First-principles data

MnFeAl4 (P4/mmm)
functional: r²SCAN
remark: doubtful
volume: 13.2 Å³/atom

Ba3Sr3Sn2O2 (R-3m), 2 + 2 superlattice
functional: MACE-MPA-0 (machine-learned potential)
volume: 30.3 Å³/atom

NiPtSi (P4/nmm)
functional: PET-OMat-S (machine-learned potential)
volume: 12.9 Å³/atom

rock-salt indium(III) arsenide
functional: GGA-PBEsol
volume: 22.6 Å³/atom
measured: InAs (F-43m): volume 27.79 Å³/atom (diffraction)